Calculated properties

DFT (LDA) predicts that the Zr-Au-Al compound Zr10Au3Al3 (Fmm2) has an atomic volume of 19.4 Å^3/atom. r2SCAN+rVV10 gives lithium samarium selenide (LiSmSe2) (P3m1) an atomic volume of 26.2 Å^3/atom. optB86b-vdW predicts that Cd5Te4I2 (P-4m2) has an atomic volume of 36.8 Å^3/atom. DFT (r2SCAN) gives thorium platinum silicide (ThPtSi) (I41md) an atomic volume of 21.4 Å^3/atom. r2SCAN+rVV10 gives lithium silver boride (Li2AgB2) (R-3m) an atomic volume of 11.6 Å^3/atom. r2SCAN+rVV10 predicts that Sc2SbTe2 (R-3m) has an atomic volume of 29.1 Å^3/atom. Measurements on LaAs2 (Cc) find a volume of 24.90 Å³/atom (295 K, diffraction). r2SCAN+rVV10 gives lanthanum diarsenide (Cc) an atomic volume of 25.2 Å^3/atom. DFT (r2SCAN) predicts that the Cu-Zn-Ga compound CuZnGa2 (P4/mmm) has an atomic volume of 14.6 Å^3/atom. Experimentally, LuCo2 (Fd-3m) has a volume of 15.06 Å³/atom (diffraction). DFT (r2SCAN) predicts that C15 LuCo2 has an atomic volume of 14.6 Å^3/atom. r2SCAN+rVV10 gives Cd2Ga5As5I4 (Imm2) an atomic volume of 28.9 Å^3/atom. Experiment gives KMnSb (P4/nmm) a volume of 29.00 Å³/atom (diffraction). DFT (r2SCAN) gives KMnSb (P4/nmm) an atomic volume of 29.6 Å^3/atom. DFT (r2SCAN) predicts that sodium magnesium titanium sulfide (Na2MgTiS4) (P2) has an atomic volume of 19.0 Å^3/atom. DFT (r2SCAN) predicts that Ni2GeP5 (C2/m) has an atomic volume of 15.2 Å^3/atom. r2SCAN+rVV10 gives the Cs-Sn-Bi compound Cs2SnBi2 (Ibam) an atomic volume of 48.8 Å^3/atom. Experimentally, SnSe (Fm-3m) has a volume of 27.27 Å³/atom (diffraction). vdW-DF-cx gives stannous selenide (P21/m) an atomic volume of 26.0 Å^3/atom. r2SCAN+rVV10 predicts that the Ac-Ga compound AcGa2 (P6/mmm) has an atomic volume of 25.7 Å^3/atom. hybrid DFT (HSE06) predicts that lanthanum orthoantimonate (Cmc21) has an atomic volume of 13.6 Å^3/atom. DFT (r2SCAN) predicts that Cd2B5O9I·H2O (P1) has an atomic volume of 10.6 Å^3/atom. r2SCAN+rVV10 predicts that SiSeS (Pna21) has an atomic volume of 23.5 Å^3/atom. DFT (r2SCAN) predicts that scandium titanium nitride (ScTi2N3) (Immm) has an atomic volume of 10.0 Å^3/atom. Experimentally, SiO2 (C2/c) has a volume of 11.38 Å³/atom (diffraction). DFT (r2SCAN) predicts that coesite (SiO2) (C2/c) has an atomic volume of 11.4 Å^3/atom. DFT (r2SCAN) predicts that Ba2ZrGe2O8 (P4bm) has an atomic volume of 16.5 Å^3/atom. DFT (r2SCAN) predicts that sodium lanthanum tantalum oxide (NaLaTa2O7) (I-4m2) has an atomic volume of 14.7 Å^3/atom. r2SCAN+rVV10 predicts that tungsten telluride (WTe) (P63/m) has an atomic volume of 27.3 Å^3/atom. As measured, Bi2WO6 (Pca21) has a volume of 13.53 Å³/atom (296 K, diffraction). DFT (r2SCAN) gives bismuth tungsten oxide (Aea2) an atomic volume of 13.9 Å^3/atom. r2SCAN+rVV10 predicts that manganese chloride (Mn3Cl8) (P2) has an atomic volume of 22.3 Å^3/atom. As measured, Ba3SnO (Pm-3m) has a volume of 32.34 Å³/atom (diffraction). hybrid DFT (HSE06) gives Ba3SnO (P63/m) an atomic volume of 33.2 Å^3/atom. DFT (r2SCAN) gives K3GeO3(NH2) (P-1) an atomic volume of 14.8 Å^3/atom. r2SCAN+rVV10 gives CsAt (Fm-3m) an atomic volume of 60.0 Å^3/atom. vdW-DF3-opt2 predicts that SbTe2 (P-3m1) has an atomic volume of 32.0 Å^3/atom. r2SCAN+rVV10 gives strontium phosphide (SrP2) (P21/m) an atomic volume of 25.6 Å^3/atom. DFT (r2SCAN) predicts that thallium titanium oxide (Tl2TiO3) (Pnma) has an atomic volume of 19.4 Å^3/atom.